First-principles data

Task: estimate the LDA result for cubic barium stannate.
Answer: theoretical bandgap energy 0.99 eV
Experiment gives it a band gap of 3.1 eV (perovskite).

Task: estimate the PBEsol result for ReSTe (F-43m, No. 216).
Answer: formation energy from the elements -0.42 eV atom⁻¹

Q: What does PBEsol give for Lu2S3 (R-3c)?
A: The mean atomic volume is 23.1 A^3/atom.

Task: estimate the LAK result for the (001) surface of FeSi-type osmium monosilicide (7.2 Å thick layer).
Answer: electron work function 4.82 eV

Task: estimate the PBE result for Va(W)^{×} in Hf3WC4 (hafnium tungsten carbide) (R-3m, No. 166) (periodic cell with 32 atoms).
Answer: average outward movement of the atoms coordinating the defect site 0.073 Å and maximum host-atom displacement 0.086 Å

Q: What does r2SCAN give for WMo3N4 (tungsten molybdenum nitride) (P-3m1, No. 164)?
A: The near-Fermi-level density of states (DOS, window half-width ≈ 0.4 eV) is 0.387 states/eV per atom.

Task: estimate the r²SCAN+rVV10 result for the (010) surface of Fe3CoPdNi intermetallic (Amm2, No. 38) (5.3 Å thick layer).
Answer: total magnetic moment per atom 1.98 μB per atom

Q: What does rev-vdW-DF2 give for I(S) (next to 3 Sb) in SbNbS4 (P-6m2, No. 187) (sublattice concentration 1/16)?
A: The near-Fermi-level density of states (DOS, window half-width ≈ 0.4 eV) is 0.564 states/eV per atom.

Q: What does PBE give for the (110) surface of MoCu2Al intermetallic (P4/mmm, No. 123) (5.9 Å thick layer)?
A: The theoretical bandgap energy is 0.00 eV.

Q: What does HSE06@PBE give for the (11-20) surface of wurtzite ZnO (P63mc) (4.9 Å film)?
A: The EA is 4.26 eV.
In experiments on the (11-20) surface of ZnO (P63mc), the electron affinity is 4.38 eV ((11-20) face).

Task: estimate the PBEsol result for La2Al2I (lanthanum aluminum iodide) (P63/mmc, No. 194).
Answer: near-Fermi-level density of states (DOS, window half-width ≈ 0.4 eV) 0.500 states/eV per atom

Q: What does r2SCAN give for perovskite potassium magnesium fluoride (Pm-3m, No. 221)?
A: The theoretical largest energy gap near the Fermi level is 8.299 eV and the theoretical gap between the highest occupied and lowest unoccupied levels is 8.299 eV.

Task: estimate the r²SCAN+rVV10 result for PbPTe3 (R-3, No. 148).
Answer: a-axis lattice constant 7.458 Å, c-axis length 21.16 Å, ρ 6.071 g/cc, average nearest-neighbor distance 2.579 Å and mean spacing of neighbouring layers 7.052 Å
Measurements on PbPTe3 (phase not stated) find a density of 6.73 g/cm³.

Q: What does PBE give for Tl(Cd) in LiCdPO4 (C2, No. 5) (+1.6% biaxial strain in the (110) plane, 1/5 doping)?
A: The M_tot per cell is 1 μB and the maximum atom-resolved spin moment is 0.294 μB.

Task: estimate the PBE result for LiMgZnMn3O8 (R3m) (remark: doubtful: it includes the strain energy of another functional's geometry).
Answer: formation energy from the elements -1.97 eV atom⁻¹

Q: What does LAK give for the (11-20) surface of NaBiSeTe (R3m, No. 160) (8.7 Å thick layer) (remark: doubtful: it includes the strain energy of another functional's geometry)?
A: The surface energy is 0.28 J/m².

Task: estimate the PBE+D3(BJ) result for a nanosheet of 3R-molybdenum diselenide (5 layers thick).
Answer: theoretical minimum vertical band gap 1.250 eV
In experiments on bulk MoSe2 (2H, P63/mmc), the smallest direct gap is 1.6 eV.

Q: What does PBE+D3(BJ) give for a nanosheet of Ta2Nb2SSe7 (Cm, No. 8) (1-layer)?
A: The formation energy from the elements is -0.73 eV atom⁻¹.

Q: What does MACE-MPA-0 (machine-learned potential) give for Si3GeSn2 (I-4m2, No. 119)?
A: The Voigt–Reuss–Hill shear modulus is 27.96 GPa, the Young's modulus (Voigt–Reuss–Hill average) is 73.79 GPa, the C11 is 107.1 GPa, the C12 is 39.58 GPa, the C13 is 55.48 GPa and the C33 is 98.53 GPa.

Q: What does PET-OMat-S (machine-learned potential) give for CuZnSSe (P3m1, No. 156) (remark: without LO-TO splitting)?
A: The maximum zone-center phonon frequency (no LO-TO splitting) is 284 cm⁻¹.

Q: What does rVV10 give for a sheet of FeOCl (Pmmn) (1 layer) (remark: not the ground state)?
A: The total magnetic moment per atom is 1.34 μB per atom.

Task: estimate the PBEsol result for Hf5ZrN6O3 (Cm).
Answer: formation energy from the elements -2.29 eV atom⁻¹

Task: estimate the LDA result for a nanosheet of InSbTe3 (C2/m, No. 12) (1-layer) (remark: doubtful).
Answer: near-Fermi-level density of states (DOS, window half-width ≈ 0.2 eV) 0.078 states/eV per atom

Q: What does PBEsol give for the (110) surface of PdNi3 intermetallic (Pmmm, No. 47) (8.3 Å thick layer)?
A: The near-Fermi-level density of states (DOS, window half-width ≈ 0.2 eV) is 1.772 states/eV per atom, the DOS spin polarization near E_F is -79.01 % and the maximum atom-resolved spin moment is 0.746 μB.

Task: estimate the EAM (force field) result for Co2Cu3 intermetallic (Immm, No. 71).
Answer: mean atomic volume 11.6 A^3/atom

Task: estimate the PBE result for Hg4Cd4Se4Te3S (Imm2, No. 44).
Answer: ρ 6.409 g/cc, average nearest-neighbor distance 2.700 Å, a-axis lattice constant 8.987 Å, b-axis length 9.007 Å, c-axis length 12.69 Å and Te–neighbour distance averaged over the 4 closest atoms 2.833 Å

Q: What does PET-MAD-S 1.6 (machine-learned potential) give for the (001) surface of Ta2NbSi6 (tantalum niobium silicide) (C222, No. 21) (6.6 Å thick layer)?
A: The surface energy is 2.37 J/m².

Q: What does r2SCAN give for the (100) surface of SiGe (I-4m2, No. 119) (7.8 Å thick hydrogen-passivated film)?
A: The theoretical bandgap energy is 1.35 eV.
In the lab, Si0.5Ge0.5 (alloy, amorphous) shows an optical gap of 1.45 eV (film, hydrogenated a-Si,Ge:H, about 50 at.% Ge, glow discharge, Tauc plot).

Task: estimate the HSE06@PBE result for MoWS3Se (P3m1, No. 156).
Answer: theoretical largest energy gap near the Fermi level 1.204 eV and theoretical gap between the highest occupied and lowest unoccupied levels 1.204 eV

Task: estimate the PBE result for As(Sb)^{×} (site 2 of 4) in InGaAlSb2As (Pm, No. 6) (pure-element reservoirs, 24-atom supercell) (remark: doubtful: it includes the strain energy of another functional's geometry).
Answer: defect formation energy -0.50 eV

Task: estimate the PBE result for the (010) surface of TiNbMo2 (Imm2) (6.7 Å film).
Answer: near-Fermi-level density of states (DOS, window half-width ≈ 0.2 eV) 1.367 states/eV per atom

Task: estimate the PBEsol result for the (11-20) surface of Sr2OS (R-3m) (5.9 Å film).
Answer: EA 2.40 eV